{"compound": "CaTiO3", "space_group": "R3m", "method": "PBE", "volume [Å³/atom]": 12, "expt.": "CaTiO3 (Pnma): volume 11.18 Å³/atom (298 K, diffraction)"}
{"compound": "Ba2TiPbO6", "space_group": "P4/mmm", "method": "PBEsol+U", "volume [Å³/atom]": 14}
{"compound": "MAX-phase Nb2GaC", "method": "r2SCAN", "volume [Å³/atom]": 14}
{"compound": "Sn3MoS2Se6", "space_group": "P3m1", "method": "rev-vdW-DF2", "volume [Å³/atom]": 23}
{"compound": "ordered Si0.5Ge0.5", "space_group": "Cm", "method": "GFN1-xTB (tight binding)", "volume [Å³/atom]": 23}
{"compound": "AuO4I", "space_group": "I-42m", "method": "PBE+D3(BJ)", "remark": "doubtful", "volume [Å³/atom]": 16}
{"compound": "Ir5Sn7", "space_group": "I4mm", "system": "+3% uniaxial strain along [001]", "method": "PBE", "volume [Å³/atom]": 21}
{"compound": "BaPbHf2O6", "space_group": "Pmm2", "method": "PBE", "volume [Å³/atom]": 15}
{"compound": "wurtzite GaSb", "space_group": "P63mc", "method": "BLYP", "volume [Å³/atom]": 32}
{"compound": "FeNbS4", "space_group": "P-6m2", "method": "PBE+D3(BJ)", "volume [Å³/atom]": 17}
{"compound": "NaInBr4", "space_group": "P3m1", "method": "LDA", "volume [Å³/atom]": 26, "expt.": "NaInBr4 (P212121): volume 32.80 Å³/atom (diffraction)"}
{"compound": "BiSb3SeTe5", "space_group": "R3m", "system": "+0.75% uniaxial strain along [001]", "method": "PBE+D3(BJ)", "volume [Å³/atom]": 31}
{"compound": "B2NP", "space_group": "P-6m2", "system": "at 1.5 GPa", "method": "vdW-DF", "volume [Å³/atom]": 13}
{"compound": "thortveitite-type Mg2As2O7", "method": "MACE-MPA-0 (machine-learned potential)", "volume [Å³/atom]": 12, "expt.": "volume 11.77 Å³/atom (diffraction)"}
{"compound": "mixed-valence perovskite CsAuI3", "method": "LDA", "volume [Å³/atom]": 36, "expt.": "volume 41.49 Å³/atom (297 K, diffraction)"}
{"compound": "CuGaS2", "space_group": "P63/mmc", "method": "MACE-MPA-0 (machine-learned potential)", "volume [Å³/atom]": 20, "expt.": "CuGaS2 (I-42d): volume 18.75 Å³/atom (diffraction)"}
{"compound": "NbWMo2Ge8", "space_group": "Pmmm", "system": "-1% uniaxial strain along [100]", "method": "PBE", "volume [Å³/atom]": 16}
{"compound": "AlB3N4", "space_group": "Imm2", "method": "PET-OMAD-S+D3(BJ) (machine-learned potential)", "volume [Å³/atom]": 10}
{"compound": "BaCaZr2O6", "space_group": "P4/mmm", "method": "LDA", "volume [Å³/atom]": 14}
{"compound": "In2GaSb3", "space_group": "C2221", "method": "MACE-MPA-0 (machine-learned potential)", "volume [Å³/atom]": 34}
{"compound": "ordered InP0.25Sb0.75", "space_group": "P3m1", "system": "-1.6% biaxial strain in the (0001) plane", "method": "PBEsol", "volume [Å³/atom]": 31}
{"compound": "L10 NiFe", "space_group": "P4/mmm", "system": "-0.8% uniaxial strain along [001]", "method": "SevenNet-0 (machine-learned potential)", "volume [Å³/atom]": 11, "expt.": "unstrained NiFe (P4/mmm): volume 11.49 Å³/atom (diffraction)"}
{"compound": "Ge2BiSb3Te8", "space_group": "R3m", "system": "-1% biaxial strain in the (0001) plane", "method": "PET-MAD-S 1.6 (machine-learned potential)", "volume [Å³/atom]": 30}
{"compound": "ordered Ga0.5Al0.5N", "space_group": "P3m1", "system": "-0.5% biaxial strain in the (0001) plane", "method": "PBE", "volume [Å³/atom]": 11}
{"compound": "W4TiN5", "space_group": "I4/m", "system": "at 3 GPa", "method": "PET-OMat-S (machine-learned potential)", "volume [Å³/atom]": 10}
{"compound": "TaNbP2", "space_group": "Imm2", "method": "LDA", "volume [Å³/atom]": 15}
{"compound": "Ta4GeAlC2", "space_group": "P-6m2", "method": "SevenNet-l3i5 (machine-learned potential)", "volume [Å³/atom]": 14}
{"compound": "NbWSi4", "space_group": "F222", "method": "PET-MAD-S 1.6 (machine-learned potential)", "volume [Å³/atom]": 14}
{"compound": "Sr2TiNbO6", "space_group": "P4/mmm", "method": "PBEsol", "volume [Å³/atom]": 12}
{"compound": "Cs2MgS2O6", "space_group": "R-3m", "method": "MACE-MPA-0+D3(BJ) (machine-learned potential)", "volume [Å³/atom]": 17}
{"compound": "Bi5SbSe3Te3", "space_group": "P3m1", "method": "r2SCAN+rVV10", "volume [Å³/atom]": 32}
{"compound": "simple cubic Bi", "method": "MACE-MPA-0 (machine-learned potential)", "volume [Å³/atom]": 35, "expt.": "Bi (R-3m): volume 35.38 Å³/atom (diffraction)"}